Computed values

With r²SCAN, we obtain for Al2In3N3P2 (Cm) a shortest distance between two atoms of 1.889 Å.
With HSE, we obtain for a (111)-oriented film of Pb3Yb (film thickness ~8 Å) a work function of 3.6 eV.
With GGA-PBEsol, we obtain for Co2NiSi2 (Pmma) a volume of 11 Å³ per atom.
Calculations on AuCs2Br7 (I4/mmm) with HSE yield a calculated widest gap near the Fermi level of 2.068 eV and a calculated gap between filled and empty levels of 2.068 eV.
Calculations on a sodium-for-calcium substitution (Na_Ca) in Pt4CaSi2 (P42/mnm) (substituted fraction x = 1/4) with r²SCAN yield a density of states within about 0.4 eV of the Fermi level of 0.386 states/eV per atom.
With PBEsol+U+SOC, we obtain for Gd substituting for Nb in ferroelectric LiNbO3 (R3c) (1 in 8) a calculated widest gap near the Fermi level of 3.094 eV and a calculated gap between filled and empty levels of 0.000 eV. In experiments on undoped LiNbO3 (R3c), the band gap is 3.88 eV (UV absorption edge).
Calculations on tetragonal scheelite VBiO4 (101) (I41/a) (4.7 Å slab) with GGA-PBEsol yield an electron affinity of 3.6 eV.
Calculations on SnPdScLi (F-43m) with r²SCAN yield a lattice constant a of 6.494 Å.
With PBEsol+DMFT, we obtain for the neutral iridium vacancy (V_Ir) in NiCo2Ir (I-4m2) (cell size N_atoms = 32) a largest lasting moment of a d shell in the paramagnet of 0.961 μB and a largest instantaneous moment of a d shell of 1.698 μB.
Calculations on an indium-for-gallium substitution (In_Ga) in GaRh2Mn (P4/mmm) (substituted fraction x = 1/8) with MACE-MPA-0 (machine-learned potential) yield a substitution energy of 0.8 eV.
Calculations on Co2Mn27 (Cm) (two solute atoms near each other) with MEAM (force field) yield an interaction energy of the pair (negative for attraction) of -0.460 eV.
Calculations on WNiCa2O6 (P21/c) with LDA+U yield a largest spin moment on one atom of 1.732 μB. Experimentally, WNiCa2O6 (P21/c) has an ordered moment of 1.94 μB (for Ni, at 10 K, by neutron diffraction, on a powder).
Calculations on Re substituting for Nb in A15 Nb3Ge (Pm-3n) (1 in 24) with optB88-vdW (remark: doubtful: it includes the strain energy of another functional's geometry) yield a substitution energy of 0.0 eV.
Calculations on a bismuth-for-zirconium substitution (Bi_Zr) (8-fold site) in D88 Zr5Si3 (10% Bi-doped) with rev-vdW-DF2 yield a density of states within about 0.4 eV of the Fermi level of 0.657 states/eV per atom.
Calculations on a neutral Mg-on-La antisite in Ca3Mg8La (R3m) (48-atom cell) with HSE yield a density of states within about 0.4 eV of the Fermi level of 0.580 states/eV per atom.
With HSE, we obtain for a zinc-for-gallium substitution (Zn_Ga) (site 4 of 4) in Ga4HgSb4Se (R3m) (substituted fraction x = 1/16) (remark: doubtful: it includes the strain energy of another functional's geometry) a substitution energy of 0.6 eV.
With r²SCAN+rVV10, we obtain for Co2SrN2 (I4/mcm) a volume of 15 Å³ per atom.
With PET-MAD-S 1.6 (machine-learned potential), we obtain for TaNbMo10 (C2/m) an energy of formation of -0.1 eV per atom.
With SevenNet-l3i5+D3(BJ) (machine-learned potential), we obtain for PtNaRbC6N6 (P312) a bulk modulus of 17 GPa.
With GGA-PBEsol, we obtain for GaCu2Mn (110) (Fm-3m) (8.3 Å slab) a work function of 4.6 eV.
Calculations on Bi2Ti2Sr2OF2 (100) (I4/mmm) (8.1 Å slab) with r²SCAN+SOC yield a surface energy of 0.9 J/m².
Calculations on MoTa6C7 (C2/m) with HSE12+SOC yield a density of states within about 0.4 eV of the Fermi level of 0.252 states/eV per atom.
With HSE, we obtain for Al2InAs2Sb (I-4m2) a calculated smallest direct gap of 1.381 eV.
Calculations on FeSc3C4 (100) (Immm) (5.0 Å slab) with r²SCAN yield a density of states within about 0.2 eV of the Fermi level of 0.466 states/eV per atom, a spin polarisation near the Fermi level of 11.53 % and a largest spin moment on one atom of 2.257 μB.